Computed values

At the GGA-PBE level, monoclinic PtPdF8 in C2, monoclinic (+1% uniaxial strain along [100]) shows a unit-cell edge length a of 9.584 Å, a unit-cell parameter b of 6.030 Å, a unit-cell parameter c of 6.719 Å, a ρ of 5.517 g cm⁻³, an avg. NN distance r_NN of 1.929 Å and a shortest Pt–neighbor distance in the first coordination shell of 1.891 Å.
At the PET-OMAD-S (machine-learned potential) level, monoclinic Cd3HgSTe3 in Pm, monoclinic (+1% biaxial strain in the (100) plane) shows an atomic volume of 32.2 Å³ per atom.
At the GGA-PBE level, cubic Cs2TlAsBr6 in Fm-3m, cubic shows a ρ of 4.298 g cm⁻³, an avg. NN distance r_NN of 3.014 Å, a unit-cell edge length a of 11.65 Å and an As-site bond length averaged over the 6 nearest neighbours of 2.676 Å.
According to EAM (force field), Co3Pd in R-3m has an atomic volume of 12.3 Å³ per atom.
According to r2SCAN+rVV10, trigonal WVS2Te2 in P3m1, trigonal has a magnetic moment per atom of 0.15 μB/atom.
In the lab, SrHfO3 (orthorhombic perovskite, Pnma) shows a longitudinal speed of sound of 6118 m/s (ceramic, 298 K, 91% dense, ultrasonic pulse-echo), a transverse speed of sound of 3531 m/s, or 3.531 km/s (ceramic, 298 K, 91% dense, ultrasonic pulse-echo) and a Debye temperature of 490 K (ceramic, from elastic constants, 91% dense, ultrasonic pulse-echo). According to GGA-PBEsol, cubic strontium hafnium oxide has a ν_H of 0.248, a polycrystalline longitudinal elastic wave velocity v_l of 6.504 km/s, a transverse sound velocity v_t of the polycrystalline aggregate of 3.763 km/s and a Debye temperature Θ_D from the average sound velocity of 518.8 K.
As measured, PbZrO3 (Pbam) has a volume of 14.27 Å³/atom (100 K, diffraction). According to MACE-MPA-0+D3(BJ) (machine-learned potential), cubic lead(II) zirconate in Pm-3m, cubic has an atomic volume of 14.7 Å³ per atom.
At the PET-OMAD-S+D3(BJ) (machine-learned potential) level, trigonal ZrPCl in P3m1, trigonal (+2.4% biaxial strain in the (0001) plane) shows an E(ε) − E(0) of 9.471 meV/atom and an average in-plane stress (tensile positive) of 2.841 GPa.
According to SCAN, orthorhombic ZrTiGe2 in Pmmn, orthorhombic (remark: doubtful: it includes the strain energy of another functional's geometry) has an E_f of -0.62 eV/atom.
At the GGA-PBE level, monoclinic In8TeSeS6 in Cm, monoclinic (-1% biaxial strain in the (010) plane) shows a longest Se bond length in the first coordination shell of 2.688 Å.
According to PET-OMat-S (machine-learned potential), rhombohedral Zr3Sn3N8 in R-3m, rhombohedral has a min. optical phonon freq. at Γ (imag. as negative) of 83.89 cm⁻¹.
At the r2SCAN+rVV10 level, tetragonal Mg2Zn2SSeTe2 in P4mm, tetragonal shows a calculated bandgap energy of 0.00 eV.
At the DFT-LDA level, GeMgSeTe in P-6m2 shows a calculated lowest direct band-gap energy E_dir of 0.850 eV.
As measured, RbHgF3 (Pm-3m) has a volume of 17.86 Å³/atom (diffraction). At the CHGNet 0.3.0 (machine-learned potential) level, cubic RbHgF3 in Pm-3m, cubic shows an atomic volume of 19.7 Å³ per atom.
At the PET-OMat-S (machine-learned potential) level, tetragonal LaCu2Ge2 in I4/mmm, tetragonal shows an E_f of -0.57 eV/atom.
At the PET-OMat-S (machine-learned potential) level, tetragonal Ni5Zn2Al3 in P4/mmm, tetragonal shows an incompressibility of 153 GPa.
According to GGA-PBE, tetragonal Nb2S5 in I4/mmm, tetragonal has an E_f of -0.54 eV/atom.
At the LAK level, rhombohedral Co2Cu3 in R-3m, rhombohedral (remark: doubtful: it includes the strain energy of another functional's geometry) shows an E_f of 0.13 eV/atom.
At the GGA-PBE level, monoclinic HfSn3O8 in P2/m, monoclinic shows a hole effective mass (harmonic mean over directions) of 1.598 m₀.
At the optB86b-vdW level, AlB5Sb6 in P-62m shows a DOS within ~0.4 eV of E_F of 0.134 states/eV per atom.
According to GGA-PBE, monoclinic BaSrTi2O6 (BST 50/50) in Pm, monoclinic (remark: doubtful) has a hole effective mass (harmonic mean over directions) of 1.237 m₀.
At the r²SCAN level, tetragonal Li2MnN2O8 in P4bm, tetragonal shows a magnetic moment per atom of 0.23 μB/atom.
According to GGA-PBE, monoclinic ZrTaVSi6 in P2, monoclinic (+1.5% uniaxial strain along [010]) has an atomic volume of 14.9 Å³ per atom.
According to r²SCAN, orthorhombic Si5C3Ge2 in Imm2, orthorhombic (at 6 GPa) has a DOS within ~0.2 eV of E_F of 0.155 states/eV per atom.
According to GGA-PBE, tetragonal Mg2Zn3O5 in I-4m2, tetragonal (at 6 GPa) has a unit-cell edge length a of 3.240 Å, a unit-cell parameter c of 22.40 Å, a ρ of 4.585 g cm⁻³, an avg. NN distance r_NN of 1.964 Å, a shortest Mg–neighbor distance in the first coordination shell of 1.954 Å and a longest Mg bond length in the first coordination shell of 1.954 Å.
According to PET-MAD-S 1.6 (machine-learned potential), hexagonal Ta2NbC3 in P-6m2, hexagonal has an atomic volume of 13.0 Å³ per atom.
As measured, BAs (F-43m) has a volume of 13.63 Å³/atom (diffraction). At the DFT-LDA level, hexagonal BAs (boron monoarsenide) in P63/mmc, hexagonal shows an atomic volume of 17.6 Å³ per atom.
According to vdW-DF-cx, orthorhombic WMo2 in Fmmm, orthorhombic has an atomic volume of 15.6 Å³ per atom.
According to GGA-PBEsol, HfCoSi in F-43m has a magnetic moment per atom of 0.26 μB/atom.
According to DFT-LDA, rhombohedral InGa4N5 in R3m, rhombohedral has a unit-cell edge length a of 3.217 Å, a unit-cell parameter c of 39.70 Å, a ρ of 6.493 g cm⁻³, an avg. NN distance r_NN of 1.939 Å, a shortest In–neighbor distance in the first coordination shell of 2.063 Å and a longest In bond length in the first coordination shell of 2.148 Å.
According to WC, tetragonal CrZrHfN3 in I4mm, tetragonal has a magnetic moment per atom of 0.41 μB/atom.
At the PBE+D3(BJ) level, trigonal MgB2Br8 in P-3m1, trigonal (at 4 GPa) shows a calculated bandgap energy of 1.44 eV.